Q: What does SevenNet-0 (machine-learned potential) give for hexagonal ordered Na0.5Li0.5O [P63/mmc, #194] (remark: without LO-TO splitting)?
A: The top zone-centre optical mode is 764 cm⁻¹.

Task: estimate the DFT (PBEsol) result for the rhombohedral Pt2Sn3 (10-11) surface [R-3c, #167] (11.1-Å-thick slab).
Answer: work function 4.4 eV

Q: What does EAM (force field) give for orthorhombic Pt4Pd3 [Immm, #71]?
A: The bulk elastic modulus is 273 GPa.

Q: What does r2SCAN meta-GGA give for orthorhombic ordered Ba0.5Sr0.5Al [Cmcm, #63]?
A: The average DOS within approximately ±0.2 eV of the Fermi level is 0.497 states/eV per atom.

Q: What does r2SCAN meta-GGA give for rhombohedral strontium nitride hydride [R-3m, #166]?
A: The formation energy is -0.8 eV/atom.

Q: What does DFT (PBEsol) give for a (10-10) surface slab of AlSiO3 (thickness ≈ 8 Å, indices referred to the ordered cell)?
A: The a-axis lattice constant is 4.727 Å, the unit cell dimension b is 5.588 Å, the mean NN distance is 1.701 Å and the height difference Δz between the highest and lowest atoms is 6.881 Å.

Task: estimate the HSE06 hybrid DFT result for the orthorhombic NbAu2 (001) surface [Cmcm, #63] (4.8-Å-thick slab).
Answer: work function 4.7 eV

Task: estimate the r2SCAN meta-GGA result for a neutral Zr vacancy defect (Vac_Zr) in cubic Zr4Co7Ge6 [Im-3m, #229] (34-atom simulation cell, with respect to the elemental phases).
Answer: formation energy E_f 3.6 eV

Q: What does r2SCAN meta-GGA give for orthorhombic perovskite calcium titanium trioxide?
A: The average volume per atom is 11 A^3/atom.
As measured, it has a volume of 11.18 Å³/atom (diffraction).

Task: estimate the r2SCAN meta-GGA result for Heusler HfPd2Al.
Answer: formation energy -0.9 eV/atom

Q: What does SevenNet-0 (machine-learned potential) give for orthorhombic Ta3VPt4 [Fmm2, #42]?
A: The transverse wave speed cT in a polycrystalline solid is 1.535 km s⁻¹ and the Debye temperature from elastic constants is 205.0 K.

Q: What does r2SCAN meta-GGA give for neutral Bi on the Pd site (Bi_Pd) (11-fold site) in tetragonal Pd5BiAs [P4/mmm, #123] (28-atom simulation cell, with respect to the elemental phases)?
A: The formation energy E_f is 2.2 eV.

Task: estimate the r2SCAN meta-GGA result for an In substitutional on Hg (In_Hg) in tetragonal Cs2HgSnTe4 [I-42m, #121] (1/4 substitution) (remark: doubtful).
Answer: ΔE_sub -0.4 eV

Q: What does HSE06 hybrid DFT give for a Sb substitutional on Se (Sb_Se) (site 2 of 3) in monoclinic SrSn4Se5 [C2/m, #12] (1/15 substitution)?
A: The calculated HOMO-LUMO energy gap ΔEHL is 0.000 eV.

Task: estimate the DFT-LDA result for a (101) film of Nb5Al3 (about 11 Å thick, with Hf for the outermost Nb).
Answer: work function 3.8 eV

Q: What does MACE-MPA-0 (machine-learned potential) give for monoclinic SrCaYO3 [C2/m, #12]?
A: The bulk elastic modulus is 87 GPa.

Task: estimate the r2SCAN+SOC result for trigonal ordered BeHg0.5Zn0.5Te2 [P3m1, #156] (remark: doubtful: it includes the strain energy of another functional's geometry).
Answer: formation energy -0.4 eV/atom

Q: What does r2SCAN meta-GGA give for triclinic Cu3Ag3O2 [P1, #1]?
A: The calculated E_gap is 0.0 eV.

Task: estimate the DFT (PBEsol) result for monoclinic ordered Y2Si1.5Ge0.5O7 [P21, #4].
Answer: formation energy -3.1 eV/atom

Q: What does HSE06 hybrid DFT give for neutral S on the Te site (S_Te) in monoclinic ordered CdS0.75Te0.25 [Pm, #6] (32-atom simulation cell, with respect to the elemental phases) (remark: doubtful: it includes the strain energy of another functional's geometry)?
A: The formation energy E_f is -0.6 eV.

Task: estimate the rev-vdW-DF2 result for a neutral P self-interstitial (P_i) in tetragonal tantalum monophosphide [I41md, #109] (36-atom simulation cell, P-rich chemical potentials) (remark: doubtful: it includes the strain energy of another functional's geometry).
Answer: formation energy E_f 4.3 eV

Q: What does PBEsol+SOC give for As substituting for S in Mg4STe3 [Pmm2] (1 in 4)?
A: The total spin moment per cell is 0.971 μ_B, the maximum atom-resolved spin moment is 0.271 μ_B and the largest magnitude of the atomic orbital moment μL is 0.004 μ_B.

Task: estimate the r2SCAN+D3(BJ) result for hexagonal Au2Cu [P-62m, #189].
Answer: calculated E_gap 0.0 eV

Q: What does HSE06 hybrid DFT give for the rhombohedral CsRbHCl (11-20) surface [R3m, #160] (9.1-Å-thick slab)?
A: The z_max − z_min of the slab's atomic positions is 7.223 Å and the minimum interatomic distance is 2.831 Å.